SCAN predicts that Hg₆SSeTe₄ (P3m1) has an E_f of -0.14 eV/atom.
GAM predicts that CrInPd₆ (P4/mmm) (+1.5% [100] uniaxial strain, lateral dimensions fixed) has a magnetization M of 0.00 Bohr magnetons per atom.
rev-vdW-DF2 gives Br₂IV (Ama2) (moments aligned in the same direction) a maximum spin magnetic moment on a single atom of 1.899 Bohr magnetons, a DOS near E_F (about ±0.4 eV) of 0.641 states/eV per atom and a spin polarization around the Fermi energy of 87.35 %.
As measured, Na2O (Fm-3m) has a bulk modulus of 55.6 GPa (synchrotron powder X-ray diffraction in a diamond anvil cell). DFT-PBEsol gives Na2O (Pnma) a B_0 of 45 GPa.
WC gives YGaN2 (R-3m) a conduction-band effective mass of 0.41 mₑ.
DFT-PBEsol predicts that Ag2FeSnS4 (Fmm2) has a maximum spin magnetic moment on a single atom of 3.042 Bohr magnetons.
MACE-MPA-0 (machine-learned potential) gives Mo3Rh (Pm-3n) (-0.75% biaxial strain in the (110) plane) a strain-induced change in total energy of 1.782 meV/atom and an average of the two in-plane principal stresses (tension taken as positive) of -2.494 GPa.
DFT-PBEsol gives CoSi₂Ta₅ (P4̄m2) a cell volume per atom of 15.4 A^3/atom.
G0W0+BSE gives C₂Cl₆Se (P2₁/m) (at 3 GPa) a binding energy of the first direct exciton of 1.199 eV and an E_X (lowest bright state) of 2.057 eV.
DFT (r2SCAN) gives FeAlSi2 (Cmcm) (+4.5% uniaxial strain along [001]) a cell volume per atom of 13.1 A^3/atom.
DFT (LDA) gives Ge7Sn (P-43m) a B_0 of 67 GPa.
HSE06+D3(BJ) predicts that ordered ZrPtSe₂.₅Te₁.₅ (P3m1) ((0001) in-plane biaxial strain of -2.4%) has a calculated E_g of 0.00 eV.